First-principles data

r²SCAN+U with independent particles and r²SCAN+U's gap, at long wavelengths predicts that FeMoO₃ (space group P-1, #2) has a long-wave birefringence by independent particles of 0.436 and a long-wave refractive index by independent particles of 2.51.
r²SCAN+rVV10 with independent particles and HSE06's gap, at long wavelengths predicts that LiMg₆Ga₂AlTe₉ (space group P2/c, #13) has a long-wave birefringence by independent particles of 0.093 and a long-wave refractive index by independent particles of 2.51.
r²SCAN with independent particles and HSE06's gap, at long wavelengths predicts that Pb₃ZnO₄ (space group P2₁3, #198) has a long-wave birefringence by independent particles of 0.000 and a long-wave refractive index by independent particles of 2.14.
r²SCAN with independent particles and HSE06's gap, at long wavelengths gives La3InSiTe7 (space group P63) a long-wave birefringence by independent particles of 0.007 and a long-wave refractive index by independent particles of 3.47.
r²SCAN+U+rVV10 with independent particles and r²SCAN+U+rVV10's gap, at long wavelengths predicts that orthorhombic copper germanate (space group Pmma, #51) has a long-wave birefringence by independent particles of 0.157 and a long-wave refractive index by independent particles of 1.98.
r²SCAN with independent particles and HSE06's gap, at long wavelengths predicts that La₃BeTiTe₃S₄ (space group P6₃, #173) has a long-wave birefringence by independent particles of 0.139 and a long-wave refractive index by independent particles of 2.82.
r²SCAN with independent particles and HSE06's gap, at long wavelengths predicts that Ca₃IrO₆ (space group R-3, #148) has a long-wave birefringence by independent particles of 0.067 and a long-wave refractive index by independent particles of 2.21.
r²SCAN with independent particles and G0W0's gap, at long wavelengths predicts that Hf₈O₁₅ (space group P1, #1) has a long-wave birefringence by independent particles of 0.088 and a long-wave refractive index by independent particles of 2.17.
r²SCAN with independent particles and HSE06's gap, at long wavelengths gives Tl₄CdNb₂O₈ (space group P-4, #81) a long-wave birefringence by independent particles of 0.109 and a long-wave refractive index by independent particles of 1.94.
an independent-particle absorption spectrum (r²SCAN+rVV10, shifted to HSE06's gap) predicts that CsScP₂S₆ (space group P312, #149) has a long-wave birefringence by independent particles of 0.193, a spread of the onset of absorption between polarisations of 0.00 eV, a long-wave refractive index by independent particles of 2.12, an electronic permittivity by independent particles of 4.50 and a calculated height of the onset of absorption above the band gap of 0.07 eV.
r²SCAN+rVV10 with independent particles and HSE06's gap, at long wavelengths predicts that ordered MgTe₀.₅S₀.₅ (space group R3m, #160) has a long-wave birefringence by independent particles of 0.013 and a long-wave refractive index by independent particles of 2.16.
r²SCAN with independent particles and HSE06's gap, at long wavelengths predicts that TlLuO₂ (space group R-3m, #166) has a long-wave birefringence by independent particles of 0.187 and a long-wave refractive index by independent particles of 2.51.
r²SCAN with independent particles and HSE06's gap, at long wavelengths predicts that Pb₄HfTi₃O₁₂ (space group I4mm, #107) has a long-wave birefringence by independent particles of 0.021 and a long-wave refractive index by independent particles of 2.30.
r²SCAN+rVV10 with independent particles and HSE06's gap, at long wavelengths predicts that Li3Cu3SeS2 (space group Cmcm) has a long-wave birefringence by independent particles of 0.338 and a long-wave refractive index by independent particles of 2.63.
r²SCAN with independent particles and HSE06's gap, at long wavelengths gives CuSbTeS (space group Pnma, #62) a long-wave birefringence by independent particles of 0.640 and a long-wave refractive index by independent particles of 3.99.
r²SCAN with independent particles and HSE06's gap, at long wavelengths gives In₂GaAsS₃ (space group P3m1, #156) a long-wave birefringence by independent particles of 0.101 and a long-wave refractive index by independent particles of 2.74.
r²SCAN with independent particles and HSE06's gap, at long wavelengths gives K₈ZnTe₂Se₄ (space group I-4, #82) a long-wave birefringence by independent particles of 0.835 and a long-wave refractive index by independent particles of 2.38.
r²SCAN with independent particles and HSE06's gap, at long wavelengths gives AgUS3 (space group R-3) a long-wave birefringence by independent particles of 0.170 and a long-wave refractive index by independent particles of 2.86.
r²SCAN with independent particles and HSE06's gap, at long wavelengths gives Cu₂CdSiSeS₃ (space group Cm, #8) a long-wave birefringence by independent particles of 0.050 and a long-wave refractive index by independent particles of 2.56.
r²SCAN with independent particles and G0W0's gap, at long wavelengths gives lithium auride (space group F-43m, #216) a long-wave birefringence by independent particles of 0.000 and a long-wave refractive index by independent particles of 2.42.
r²SCAN with independent particles and HSE06's gap, at long wavelengths predicts that Sr₂AuO₃ (space group C2/m, #12) has a long-wave birefringence by independent particles of 1.040 and a long-wave refractive index by independent particles of 2.49.
r²SCAN with independent particles and HSE06's gap, at long wavelengths gives AgMgHgAlO₄ (space group P2/m, #10) a long-wave birefringence by independent particles of 0.103 and a long-wave refractive index by independent particles of 2.37.
r²SCAN with independent particles and HSE06's gap, at long wavelengths predicts that GaAsHCl (space group P3m1, #156) has a long-wave birefringence by independent particles of 0.383 and a long-wave refractive index by independent particles of 2.30.
r²SCAN+U with independent particles and r²SCAN+U's gap, at long wavelengths predicts that KCuFe₂O₄ (space group P-6m2, #187) has a long-wave birefringence by independent particles of 0.166 and a long-wave refractive index by independent particles of 2.48.
an independent-particle absorption spectrum (r²SCAN, shifted to HSE06's gap) predicts that LaSb₃Te₇Se₂ (space group R3m, #160) has a long-wave birefringence by independent particles of 0.589, a spread of the onset of absorption between polarisations of 0.02 eV, a long-wave refractive index by independent particles of 5.08, an electronic permittivity by independent particles of 25.80, a limiting solar efficiency of a film 50 nm thick of 8.4 % and a calculated height of the onset of absorption above the band gap of 0.12 eV.
r²SCAN+rVV10 with independent particles and HSE06's gap, at long wavelengths gives In₂PTe (space group P-3m1, #164) a long-wave birefringence by independent particles of 0.227 and a long-wave refractive index by independent particles of 3.07.
r²SCAN with independent particles and HSE06's gap, at long wavelengths gives Tl₄HfTiO₆ (space group Amm2, #38) a long-wave birefringence by independent particles of 0.055 and a long-wave refractive index by independent particles of 2.12.
In the lab, GaSe (P-6m2) shows a size of the birefringence of 0.34 (hexagonal, P-6m2, approximate) and a refractive index of 2.506 (at 1000 nm, along c, Mueller-matrix imaging ellipsometry). r²SCAN with independent particles and HSE06's gap, at long wavelengths gives GaSe (space group P-6m2) a long-wave birefringence by independent particles of 0.015 and a long-wave refractive index by independent particles of 2.72.
Measurements on AgInS2 (chalcopyrite, I-42d) find a refractive index of 2.5. r²SCAN+rVV10 with independent particles and HSE06's gap, at long wavelengths predicts that silver indium sulfide (space group R-3m, #166) has a long-wave birefringence by independent particles of 0.182 and a long-wave refractive index by independent particles of 2.49.
r²SCAN+rVV10 with independent particles and HSE06's gap, at long wavelengths predicts that Dy₉S₈F₁₁ (space group P6₃/mmc, #194) has a long-wave birefringence by independent particles of 0.007 and a long-wave refractive index by independent particles of 2.21.
r²SCAN+U+rVV10 with independent particles and r²SCAN+U+rVV10's gap, at long wavelengths predicts that LuCuO₃ (space group Pnma, #62) has a long-wave birefringence by independent particles of 0.193 and a long-wave refractive index by independent particles of 3.32.
r²SCAN+U with independent particles and r²SCAN+U's gap, at long wavelengths gives Ti2O3 (space group Cc) a long-wave birefringence by independent particles of 0.207 and a long-wave refractive index by independent particles of 2.65.